Simulation summary

ordered Sc0.625In0.375N (Immm) by r2SCAN => wavenumber of the lowest-lying optical phonon at the Brillouin zone centre (negative if imaginary) 119.3 cm⁻¹, average κL at 300 K 13.76 W/mK, average κL at 300 K (isotopically pure) 13.77 W/mK
ScO2 (C2/m), uniaxially strained by +3% along [100], zero transverse strain by r²SCAN0 => calculated bandgap energy 6.3 eV
Au2Al2Se3S (P1) by r²SCAN+rVV10 (remark: doubtful: it includes the strain energy of another functional's geometry) => formation energy from the elements -0.7 eV atom⁻¹
ZnN6 (P2_1/c), uniaxial strain ε = +0.75% along [010] by rVV10 => energy relative to the unstrained structure 0.055 meV/atom, uniaxial stress σ (positive in tension) 0.164 GPa
10H-SiC (P3m1), 16 GPa by LDA => volume per atom 9 A^3/atom [experiment: SiC (P3m1) at ambient pressure: volume = 10.34 Å³/atom (diffraction)]
Ga5N2PAs2 (Cm) by PET-OMat-S (machine-learned potential) => Debye temperature ΘD from the average sound velocity 406.0 K
SiGe (P-3m1), -0.75% biaxial strain in the (0001) plane by LDA (VWN) (remark: doubtful: the gap is so narrow that the bands may be crossed or inverted) => calculated bandgap energy 0.1 eV [experiment: Si0.5Ge0.5 (alloy, amorphous): optical gap = 1.43 eV (film, hydrogenated a-Si,Ge:H, about 50 at.% Ge, magnetron sputtered, Tauc plot)]
ordered Cd0.375Mg0.625S0.75Se0.25 (P3m1) by MACE-MPA-0 (machine-learned potential) (remark: without LO-TO splitting) => top zone-centre optical mode 372 cm⁻¹
HfNbSnC (P-3m1) by HSE06 (remark: without LO-TO splitting) => top zone-centre optical mode 633 cm⁻¹
InB4NAs4 (R3m), (10-10) in-plane biaxial strain of +2.4%, no out-of-plane cell relaxation by HSE06 => calculated lowest direct bandgap 0.671 eV, energy relative to the unstrained structure 17.37 meV/atom, direction-averaged in-plane stress σip (positive for tension) 7.794 GPa
MgTaCu2 (Fm-3m) by LDA => calculated bandgap energy 0.0 eV
RbLuO2 (P63/mmc) by PBEsol => single-crystal elastic constant C33 172.1 GPa, single-crystal elastic constant C44 34.17 GPa, Voigt-Reuss-Hill Poisson ratio ν_VRH 0.254, longitudinal sound speed in the polycrystalline material 4.647 km/s, isotropic aggregate VS 2.668 km/s, Debye temperature ΘD from the average sound velocity 350.2 K
Ca2RhNiGe2 (P-4m2) by r2SCAN => formation energy from the elements -0.7 eV atom⁻¹
SnPt2S2Se4 (C2/m) by SCAN+rVV10 => formation energy from the elements -0.5 eV atom⁻¹
CsRbN3I (P42_12) by rMS-RPBEl => conduction-band effective mass 0.77 mₑ
TaPt2 (Immm) by LDA (remark: without LO-TO splitting) => top zone-centre optical mode 176 cm⁻¹
LaIrCu (Imma) by PBEsol => incompressibility 139 GPa
Pt2Mo-type VNi2 (Immm), +1.6% isotropic strain within the (010) plane by HSE06 => calculated bandgap energy 0.0 eV
PdCu3 (I4/mmm) by HSE06 => volume per atom 13 A^3/atom [experiment: PdCu3 (P4/mmm): volume = 12.50 Å³/atom (diffraction)]
Y2Cu3In (Cm) by r²SCAN+SOC => formation energy from the elements -0.3 eV atom⁻¹
Sr3LaFe4C4 (I4mm) by r2SCAN => incompressibility 67 GPa
Rb2CaCl2I2 (I4/mmm), 1.5 GPa by r2SCAN => relative volume variation -7.131 %
Hf2SnS4TeSe (Cm), strained +3.38% in shear between [100] and [010] by HSE06+D3(BJ) (remark: doubtful) => calculated bandgap energy 0.5 eV
V8CrW3 (C2/m) by r2SCAN => volume per atom 14 A^3/atom
B20 PtAl (P213), +3.6% uniaxial strain along [111] by PBEsol => D(E) averaged from about 0.2 eV below to about 0.2 eV above EF 0.210 states/eV per atom, energy relative to the unstrained structure 11.27 meV/atom, uniaxial stress σ (positive in tension) 6.767 GPa
La2Ni2Sn (Immm) by BEEF-vdW => formation energy from the elements -0.6 eV atom⁻¹
LaVO4 (I41/a), started as I41/a by HSE03 (remark: doubtful: it includes the strain energy of another functional's geometry) => relative energy E_rel (reference: I41/amd structure) 40.62 meV/atom
Fe3CoMn2 (P4/mmm), 5 GPa by PBEsol+DMFT => calculated bandgap energy 0.0 eV
Pd2CuIn (P4/mmm) by SCAN => D(E) averaged from about 0.2 eV below to about 0.2 eV above EF 0.215 states/eV per atom, mean Fermi speed 6.701 10⁵ m/s
GeSi2 (P-3m1), 0.5 GPa by optB88-vdW => volume per atom 21 A^3/atom
LuAlO3 (Imma) by BLYP+D3 (remark: doubtful: it includes the strain energy of another functional's geometry) => formation energy from the elements -3.6 eV atom⁻¹
In2AuAg (Fm-3m) by PBEsol => D(E) averaged from about 0.2 eV below to about 0.2 eV above EF 0.400 states/eV per atom, direction-averaged Drude plasma frequency 8.624 eV, orientation-averaged ρλ product 8.082 10⁻¹⁶ Ω m²